At the r²SCANh level, PbSn15S32 (R-3m) shows a calculated fundamental gap including spin–orbit effects of 1.65 eV, a D<sub>calc</sub> of 4.40 g/cm3 and an energy relative to the most stable decomposition products of 30 meV atom⁻¹.

At the DFT-r2SCAN level, tetragonal Al<sub>3</sub>Ni<sub>12</sub>Mg (P4/mmm, tetragonal) shows a D<sub>calc</sub> of 7.54 g/cm3, an energy relative to the most stable decomposition products of 24 meV atom⁻¹, a cohesive energy of 4.60 eV atom⁻¹ and a DOS at the Fermi level of 0.50 per eV per atom.

At the DFT-r2SCAN level, orthorhombic FeGe (Pnma, orthorhombic) (remark: another defect is cheaper) shows a formation energy of the most stable exchange antisite pair of 2.06 eV.

At the DFT-r2SCAN level, cubic Rh<sub>7</sub>Fe (Fm-3m, cubic) shows an E<sub>f</sub> of -0.07 eV atom⁻¹.

At the HSE06 with spin-orbit coupling where it matters, at 300 K level, monoclinic HgSm<sub>2</sub>O<sub>4</sub> (C2/m, monoclinic) (remark: without spin-orbit coupling) shows an electron density-of-states effective mass (HSE06) of 1.32 m0.

At the band alignment in G0W0 (on r²SCAN's bands) level, a (1 1 -1) slab of monoclinic WSrBa<sub>2</sub>O<sub>6</sub> (C2/m, monoclinic) (remark: from the mean of two faces 1.2 eV apart; about 0.9 eV more on a face of like energy) shows an E<sub>vac</sub> − E<sub>VBM</sub> (G0W0, lowest-energy surface) of 6.03 eV and an EA (G0W0) of 1.22 eV.

At the DFT-r2SCAN level, orthorhombic Y<sub>4</sub>CaO<sub>6</sub> (Cmcm, orthorhombic) shows a total magnetic moment per atom of 0.00 μ_B/atom.

At the DFT-r2SCAN level, triclinic Ga<sub>2</sub>Si<sub>2</sub>O<sub>7</sub> (P-1, triclinic) shows a volume of 11.0 Å3/atom.

According to DFT-r2SCAN, a (1 0 -2) slab of monoclinic CrV<sub>3</sub>C (C2/m, monoclinic) (spin-restricted) has a surface energy per unit area of 2.99 J/m2.

At the DFT-r2SCAN level, a (1 0 0) slab of cubic Hf<sub>6</sub>ScN<sub>8</sub> (Fm-3m, cubic) shows a r²SCAN ΔE<sub>ads</sub>(H) of -0.54 eV, a r²SCAN ΔE<sub>ads</sub>(S) of -0.93 eV and a hydrogen adsorption energy minus sulfur adsorption energy with the r2SCAN meta-GGA functional of 0.39 eV.

At the DFT-r2SCAN level, the (001) surface of C54 TiGe2 (Fddd) shows a r2SCAN E<sub>ads</sub>(H<sub>2</sub>O, molecular) of -0.91 eV.

At the DFT-r2SCAN level, tetragonal NbThGe (I4/mmm, tetragonal) shows a total magnetic moment per atom of 0.00 μ_B/atom.

According to DFT-r2SCAN, hexagonal Al<sub>5</sub>Mo (P6<sub>3</sub>22, hexagonal) has a volume of 15.1 Å3/atom. As measured, it has a volume of 15.43 Å³/atom (diffraction).

According to optB86b-vdW, the (0001) surface of PdAu2Te6 (P-31m) has a surface energy per unit area of 0.46 J/m2.

According to RPBE, the (001) surface of KMn2N2 (I4/mmm) (remark: on (001), next to K and N) has a RPBE activation energy for H<sub>2</sub> dissociation from the gas phase of 0.303 eV, a H<sub>2</sub> dissociation TS energy (RPBE) of 0.30 eV and a final-state energy E<sub>FS</sub> for H<sub>2</sub> dissociation (adjacent fragments, RPBE) of 0.16 eV.

According to DFT-r2SCAN, Ca2MnAlO5 (Ima2) has a D<sub>calc</sub> of 3.75 g/cm3, an energy relative to the most stable decomposition products of 0 meV atom⁻¹, a cohesive energy of 5.78 eV atom⁻¹ and a DOS at the Fermi level of 0.07 per eV per atom.

At the G0W0 with the Wannier-Mott model (from r²SCAN) level, monoclinic Ge<sub>2</sub>SeS (P2<sub>1</sub>/m, monoclinic) shows a G0W0-BSE energy of the first direct exciton of 1.70 eV.

According to DFT-r2SCAN, a (1 1 -1) slab of monoclinic Ni<sub>5</sub>B<sub>2</sub> (C2/c, monoclinic) (spin-restricted) has a work function φ of 4.85 eV.

At the DFT-r2SCAN level, monoclinic TaS<sub>3</sub> (C2/m, monoclinic) shows a D<sub>calc</sub> of 5.61 g/cm3, an energy relative to the most stable decomposition products of -47 meV atom⁻¹, a cohesive energy of 5.15 eV atom⁻¹ and a DOS at the Fermi level of 0.10 per eV per atom. Experimentally, TaS3 (monoclinic, P21/m) has a density of 6.2 g/cm³ (X-ray diffraction).

According to DFT-r2SCAN, a (1 1 2) slab of tetragonal Ni<sub>2</sub>Hf (I4/mmm, tetragonal) (spin-restricted) (remark: perhaps lowered by a distortion) has a surface energy per unit area of 1.99 J/m2.

According to DFT-r2SCAN, hexagonal Ir<sub>12</sub>Sc<sub>2</sub>Ge<sub>7</sub> (P-6, hexagonal) has an E<sub>f</sub> of -0.44 eV atom⁻¹.

At the the study of a molecule's splitting in DFT (r²SCAN, on a path from the gas that only a learned potential relaxed) level, the (11-1) surface of YNi2B2 (C2/c) (remark: on (11−1)) shows a r2SCAN activation energy for H<sub>2</sub> dissociation from the gas phase of 0 eV.

At the DFT-r2SCAN level, orthorhombic Sc<sub>4</sub>PS<sub>2</sub> (Cmcm, orthorhombic) shows a volume of 18.7 Å3/atom.

According to DFT-r2SCAN, tetragonal Ni<sub>12</sub>CoGe<sub>3</sub> (P4/mmm, tetragonal) has a volume of 10.9 Å3/atom.

At the the study of a defect (r²SCAN+rVV10, against HSE06's band edges, with one trapped carrier's self-interaction removed) level, the K<sub>i</sub> defect in monoclinic HgMg<sub>2</sub>Te<sub>3</sub> (Cc, monoclinic) shows an energy of formation of the defect with the Fermi energy at the gap centre, in the growth limit that favours it of 1.41 eV and a midgap interstitial formation energy E<sub>form</sub> relative to the elemental phase of -0.56 eV.

At the DFT-r2SCAN level, orthorhombic Ga<sub>15</sub>Ir<sub>24</sub>MnLa<sub>8</sub> (Cmm2, orthorhombic) shows an E<sub>f</sub> of -0.74 eV atom⁻¹.

According to DFT-r2SCAN, a (0001) slab of rhombohedral AuPt<sub>6</sub>K<sub>3</sub>B<sub>2</sub> (R-3m, rhombohedral) (slab: large) has a r²SCAN ΔE<sub>ads</sub>(H) of -0.50 eV, an OOH adsorption energy (r2SCAN) of 2.96 eV and a difference in adsorption energy (H minus OOH) at the r2SCAN level of -3.46 eV.

At the r²SCAN+rVV10 level, a (0 0 1) slab of monoclinic Mo<sub>3</sub>Na<sub>2</sub>Te<sub>3</sub>O<sub>16</sub> (C2, monoclinic) shows a CBM depth below vacuum (semi-local functional) of 3.90 eV and an ionization potential (semilocal DFT) of 6.57 eV.

According to DFT-r2SCAN, C49 HfSi<sub>2</sub> (Cmcm, orthorhombic) has an elongation of the equilibrium morphology of 1.02, a flatness of the crystal's equilibrium form of 1.19, a percentage of total facet area from the dominant form in the equilibrium morphology of 27.9 %, a Wulff-averaged surface energy of 1.57 J/m2, a formation energy at a particle size of 5 nm of -0.360 eV atom⁻¹ and a Wadell sphericity of the Wulff polyhedron of 0.95.

According to DFT-r2SCAN, orthorhombic GaSc<sub>4</sub>S<sub>2</sub> (Cmcm, orthorhombic) has a volume of 19.6 Å3/atom.

According to r²SCAN+rVV10, monoclinic NiSc<sub>3</sub>Si<sub>3</sub> (C2/m, monoclinic) has a surface energy γ of the lowest-energy face in its most stable termination of 1.45 J/m2 and a Φ (lowest-energy face, lowest-energy termination) of 3.10 eV.

According to the study of a defect (r²SCAN, along one configuration coordinate), the Mo<sub>Ag</sub> defect in triclinic CuAg<sub>2</sub>AsO<sub>4</sub> (P1, triclinic) has a Huang-Rhys factor of the defect of 77.5.